Compound & Symmetry & Case & experiment & Functional & Remark & Result \\
\hline
tetragonal CrO$_{4}$Pd & I4$_{1}$md, No. 109 & vanadium substitutional on Cr, 1 in 4 & - & HSE06 hybrid DFT & - & substitution energy -2.19 eV \\
tetragonal Al$_{2}$PtYZn & I4mm, No. 107 & neutral Al on the Pt site, 25-atom cell, from the pure elements & - & HSE06 hybrid DFT & doubtful: it includes the strain energy of another functional's geometry & ΔE$_{f}$ 1.93 eV \\
monoclinic Co$_{3}$FeNi$_{6}$Pt$_{2}$V$_{4}$ & C2, No. 5 & - & - & MACE-MPA-0 (machine-learned potential) & - & transverse wave speed c$_{T}$ in a polycrystalline solid 3.091 km s⁻¹; θ$_{D}$ from elastic constants 447.4 K \\
orthorhombic BPdPt$_{2}$ & Cmcm, No. 63 & - & - & DFT-LDA & - & computed band gap 0.00 eV \\
tetragonal Au$_{8}$Rh & I4/mmm, No. 139 & (001) surface plane, 8.1 Å film & - & DFT (PBEsol) & - & E$_{vac}$ − E$_{F}$ 5.35 eV \\
hexagonal Bi$_{2}$O$_{9}$Si$_{3}$ & P6$_{3}$/m, No. 176 & Ir substitutional on Bi, 1 in 4 & - & r2SCAN meta-GGA & - & lattice parameter a 6.658 Å; length of lattice vector c 9.569 Å; average distance from the impurity site to the 3 nearest atoms 1.981 Å; relative change in volume per atom -4.756 % \\
In3SbTe2 & P-3m1 & (10-10) surface, 7.5 Å film & - & r2SCAN meta-GGA & - & CBM depth below vacuum 3.97 eV \\
tetragonal N$_{2}$SrTi & P4/nmm, No. 129 & - & band gap = 1.63 eV (polycrystal, optical absorption edge) & HSE06 hybrid DFT & - & computed min. direct gap 1.988 eV \\